## Na3BiFe2O6 in C2/m
PBE+U results
magnetic moment: 0.0 μ_B/atom

## CaFeSi2O6 in C2/c, +1% biaxial strain in the (100) plane
DFT-PBEsol results
magnetic moment: 0.4 μ_B/atom

## β-manganese pyrovanadate in C2/m, +3% biaxial strain in the (100) plane, other dimensions held
DFT-r2SCAN results
magnetic moment: 0.9 μ_B/atom

## Cu1 Fe1 in P4/mmm
DFT-PBEsol results
magnetic moment: 1.2 μ_B/atom
experimental value: Cu1 Fe1 (alloy, Fm-3m): saturation moment per atom = 1.162 μB (0 K, saturation magnetization)

## Co2 Cu2 Ru1 in I4/mmm, on the lattice of RuRh2Co2
DFT-PBEsol results
magnetic moment: 0.7 μ_B/atom

## F6 Fe1 In1 in P4_2nm
PBE+U results
magnetic moment: 0.6 μ_B/atom

## Co2 Mo1 in Fd-3m
DFT (LDA) results
magnetic moment: 0.0 μ_B/atom

## WCrO4 in Immm
DFT-PBE results
magnetic moment: 0.0 μ_B/atom